compound & symmetry & case & theory & result & expt. \\
\hline
FeCrB$_8$ & C2/m, monoclinic & - & PET-OMat-S (machine-learned potential) & formation energy from the elements -0.2 eV per atom & - \\
antifluorite dimagnesium carbide & - & - & r²SCAN & calculated band gap E$_g$ 1.1 eV & - \\
ordered ZnSe$_{0.5}$Te$_{0.5}$ & R3m, rhombohedral & - & Stillinger-Weber (force field) & cell volume per atom 26 Å3/atom & - \\
GeCSi$_2$O$_8$ & C2, monoclinic & - & MACE-MPA-0 (machine-learned potential) & softest optical mode frequency at q = 0 (negative if unstable) 67.27 cm^-1 & - \\
H-lanthanum borate & - & -1% uniaxial strain along [001] & GGA-PBE & softest optical mode frequency at q = 0 (negative if unstable) 63.70 cm^-1; average high-frequency dielectric constant 3.699; static refractive index n(0) averaged over directions 1.923 & unstrained LaBO3 (Pnma): refractive index = 1.8 (at 589 nm, least principal value) \\
beta-silicon nitride & - & started as P63/m & GGA-PBEsol & softest optical mode frequency at q = 0 (negative if unstable) 174.0 cm^-1; average high-frequency dielectric constant 4.317 & electronic permittivity = 4 \\
Mn2Co4GeSb & R-3m & - & PET-OMat-S (machine-learned potential) & formation energy from the elements -0.2 eV per atom & - \\
AlYLa$_2$O$_6$ & P4/mmm, tetragonal & - & BLYP & average electron effective mass 0.96 m0 & - \\